{"formula": "CdHg6Te7", "sg": "Cm", "case": "Se substituting for Te (site 6 of 7), 1 in 21", "xc": "HSE06", "theoretical gap between filled and empty levels [eV]": 0.025}
{"formula": "GaIn2As3", "sg": "#36", "case": "(100) surface, t_film = 12.3 Å", "xc": "r²SCAN+D3(BJ)", "surface energy [J/m²]": 0.65}
{"formula": "ZnCu2RuY4", "sg": "#166", "case": "iron replacing copper (Fe_{Cu}), 1 out of 8", "xc": "PBEsol", "density of states within about 0.4 eV of the Fermi level [states/eV per atom]": 0.691}
{"formula": "YScRhPd", "sg": "Imm2", "xc": "r²SCAN+D3(BJ)", "remark": "doubtful: it includes the strain energy of another functional's geometry", "energy of mixing from Sc2RhPd and Y2RhPd in the Fm-3m structure [meV/atom]": 37.56}
{"formula": "NbAgSeS2", "sg": "#36", "xc": "PBEsol", "density of states within about 0.4 eV of the Fermi level [states/eV per atom]": 0.153, "energy of mixing from AgNbSe3 and AgNbS3 in the Cmcm structure [meV/atom]": -2.279}
{"formula": "Hf4S3Se3Te2", "sg": "#8", "case": "arsenic replacing selenium (As_{Se}) (site 2 of 3), 1 out of 6", "xc": "OFR2", "density of states within about 0.4 eV of the Fermi level [states/eV per atom]": 0.170}
{"formula": "Mg2SrH6", "sg": "#162", "xc": "PBEsol", "remark": "without LO-TO splitting", "top optical phonon [cm⁻¹]": 1321}
{"formula": "Zn2HgSeTe2", "sg": "#1", "case": "neutral mercury interstitial (Hg_{i}), 24-atom supercell, referenced to the pure elements", "xc": "vdW-DF3-opt1", "remark": "doubtful: it includes the strain energy of another functional's geometry", "defect formation energy [eV]": 1.65}
{"formula": "V2CAs2", "sg": "R-3m", "case": "sheet, 1 layer", "xc": "rVV10", "cleavage energy [J/m²]": 0.47}
{"formula": "ZrSi2", "sg": "Cmcm", "case": "(100) surface, 3.7 Å film", "xc": "HSE06", "theoretical band gap [eV]": 0.00, "experimental value": "bulk ZrSi2 (Cmcm): band gap = 0 eV (metallic, no gap)"}
{"formula": "CdAs2", "sg": "P41212", "case": "neutral H interstitial, 24-atom cell, As-rich", "xc": "PET-MAD-S 1.6 (machine-learned potential)", "defect formation energy [eV]": 1.05}
{"formula": "CoPt3Fe4", "sg": "#2", "xc": "PBEsol", "net moment [μB per atom]": 1.70}
{"formula": "Zn2MgSrGe2", "case": "thin film exposing the (11-20) face, ≈9-Å-thick layer with the outermost Zn substituted by Ag, indices in the ordered crystal's lattice basis", "xc": "MS1", "work function [eV]": 3.81}
{"formula": "Pb2CdSe2Te", "sg": "Immm", "case": "(010) surface, 9.1 Å film", "xc": "r2SCAN", "surface energy [J/m²]": 0.28}
{"formula": "Ga3In2PSb4", "sg": "#160", "case": "(11-20) surface, t_film = 4.3 Å", "xc": "HSE06", "theoretical band gap [eV]": 1.78}
{"formula": "InSbTe3", "sg": "P2/m", "xc": "LDA", "density of states within about 0.4 eV of the Fermi level [states/eV per atom]": 0.403}
{"formula": "Pd2FeO6", "case": "neutral antisite palladium on the iron sublattice (Pd_{Fe}) in a sheet, periodic cell with 36 atoms", "xc": "TM", "remark": "doubtful", "electron affinity [eV]": 7.05}
{"formula": "Ga2AlN3", "sg": "P-4m2", "case": "neutral H interstitial, 48-atom cell", "xc": "HSE06", "theoretical widest gap near the Fermi level [eV]": 3.401, "theoretical gap between filled and empty levels [eV]": 0.000, "experimental value": "Ga2AlN3 (alloy, P63mc): band gap = 4.09 eV (film, photoluminescence peak)"}
{"formula": "Bi2MnMgS4Br2", "sg": "#12", "xc": "LDA", "remark": "not the ground state", "largest spin moment on one atom [μB]": 4.197}
{"formula": "Rb4O8I3Cl", "sg": "#44", "xc": "HSE06", "remark": "doubtful: two programs disagree under PBEsol", "energy of formation [eV per atom]": -0.78}
{"formula": "MoHf5N6", "sg": "#187", "case": "neutral missing hafnium atom (v_{Hf}) (site 3 of 3), periodic cell with 48 atoms", "xc": "r2SCAN", "density of states within about 0.4 eV of the Fermi level [states/eV per atom]": 0.340}
{"formula": "MgZn2O3", "sg": "P-3m1", "case": "(11-20) surface, 9.0 Å film", "xc": "OFR2", "remark": "doubtful: it includes the strain energy of another functional's geometry", "surface energy [J/m²]": 1.85}
{"formula": "Fe3PtPd2", "sg": "Pmmm", "xc": "EAM (force field)", "volume [Å³ per atom]": 13.1}
{"formula": "In2Te", "sg": "#12", "case": "(001) surface, t_film = 12.4 Å", "xc": "HSE06", "remark": "doubtful", "work function [eV]": 4.31}